Calculated properties

alpha-MgCl2 in R-3m, at 1 GPa by BLYP+D3(BJ) -> volume 21 Å³/atom; vs lab value: MgCl2 (R-3m) at ambient pressure: volume 21.88 Å³/atom (diffraction)
LiZnAuSn in F-43m by PET-OMAD-S (machine-learned potential) -> volume 17 Å³/atom
Cu2Pt3 in P-3m1 by GGA-PBE -> volume 15 Å³/atom
NbTa4C5 in I4/mmm, at a pressure of 8 GPa by PET-OMAD-S (machine-learned potential) -> volume 11 Å³/atom
PbSiN2 in P3m1, +0.5% biaxial strain in the (0001) plane by r2SCAN+rVV10 -> volume 15 Å³/atom
TaMo2TiTe8 in Pmm2 by rVV10 -> volume 27 Å³/atom
TiHfGe2 in R-3m by GGA-PBE -> volume 19 Å³/atom
PbSi7C8 in P3m1, at 8 GPa by MACE-MPA-0+D3(BJ) (machine-learned potential) -> volume 11 Å³/atom
beta-ZnNi in Pm-3m by PET-MAD-S 1.6 (machine-learned potential) -> volume 12 Å³/atom; vs lab value: volume 12.30 Å³/atom (diffraction)
SnZnSe2 in R-3m by MACE-MPA-0 (machine-learned potential) -> volume 23 Å³/atom
LiCd3 in P63/mmc by PET-OMat-S (machine-learned potential) -> volume 20 Å³/atom
Ga2In2As3Sb in R3m, -1.5% axial strain in the [0001] direction by WC -> volume 27 Å³/atom